* CsBa11Th4Au24Zn8 in Cmmm: r²SCAN bulk modulus 53 GPa
* parascandolaite (potassium magnesium fluoride): r²SCAN G-modulus 51 GPa, Young's modulus 127 GPa [measured: shear modulus = 47 GPa (cubic perovskite)]
* As1 Na1 O4 Sr2 in Pmn21: r²SCAN bulk modulus 66 GPa
* Ni4 Pt2 Ta3 in I4/mmm: r²SCAN (remark: with spin-orbit coupling) decomposition energy (negative if stable) 53 meV/atom
* As1 Ca1 Ga1 O4 Sr2 Zn1 in P4/nmm: r²SCAN cell volume per atom 15.5 Å³ per atom
* O5 Sn1 Th2 in P21/m: r²SCAN ΔHf -3.46 eV per atom
* Al2 Bi3 Ga1 Mo2 Se13(0001) surface in P312: r2SCAN+rVV10 ionization potential (IP) 4.52 eV
* ordered Ge0.5Si0.5SbAs in Pbam: r²SCAN density 4.92 g/cm^3, decomposition energy (negative if stable) 25 meV/atom, crystal binding energy relative to isolated atoms 3.27 eV per atom
* Al1 Ir2 O6 in Cmmm: r²SCAN cell volume per atom 10.1 Å³ per atom
* zinc-blende ZnTe(110) surface: band alignment in G0W0 (on r2SCAN's bands) ionization energy (G0W0) 6.19 eV, EA (G0W0, most stable surface) 3.54 eV [measured: ionisation energy = 5.76 eV ((110) face); ZnTe (cubic, F-43m): electron affinity = 3.53 eV (298 K)]
* Au6 Cu6 Y1 in Immm: r²SCAN calculated band-gap energy 0.00 eV
* K2Cu2TiS4 in P42/mcm: r²SCAN calculated band-gap energy 1.83 eV [measured: band gap = 2.04 eV (optical absorption)]
* Bi1 O5 V1 in C2/c, element: O: r²SCAN surface oxygen vacancy formation energy -0.12 eV
* Y2GaAlO6 in P21/c: r²SCAN magnetization M 0.00 μB per atom
* Cs1 Mo30 P24 Sb12 in Pm: r2SCAN+rVV10 elongation ratio of the Wulff shape 1.02, equilibrium crystal shape (ECS) flatness 9.72, surface area fraction of the dominant form on the equilibrium crystal shape 84 %, mean specific surface energy of the Wulff polyhedron 0.40 J m⁻², ECS sphericity 0.44
* Mo1 S4 Sr1 in C2/m: vdW-DF3-opt2 cell volume per atom 26.8 Å³ per atom
* Sc2HTe in P4/nmm: r2SCAN+rVV10 G-modulus 36 GPa, Young's modulus 91 GPa
* Co2 Si2 Y1 in I4/mmm: r²SCAN G-modulus 109 GPa, Young's modulus 266 GPa
* Ag4 Al3 Mg1 O8(10-11) surface in R-3m, slab: large: BEEF-vdW, on RPBE's structures O adsorption energy (BEEF-vdW) 3.01 eV, BEEF-vdW adsorption energy of OOH 4.18 eV, ΔE_O* − ΔE_OOH* (BEEF-vdW) -1.17 eV
* Al16 Sb19 in R3: r2SCAN+rVV10 magnetization M 0.00 μB per atom
* S11 Sb2 Ti4 in P3: r2SCAN+rVV10 cell volume per atom 23.8 Å³ per atom
* monoclinic yttrium oxide: r²SCAN G-modulus 69 GPa, Young's modulus 181 GPa [measured: Y2O3 (Ia-3): shear modulus = 67 GPa, Young's modulus = 176.2 GPa (polycrystal, 99.99% dense, ultrasonic pulse-echo)]
* C3 Nb2 Th2 in C2/m: r²SCAN density 9.48 g/cm^3, crystal binding energy relative to isolated atoms 7.26 eV per atom, total DOS at the Fermi energy 0.37 per eV per atom
* Bi2 Zr1(001) surface in Pnma: r²SCAN surface energy γ 0.68 J m⁻²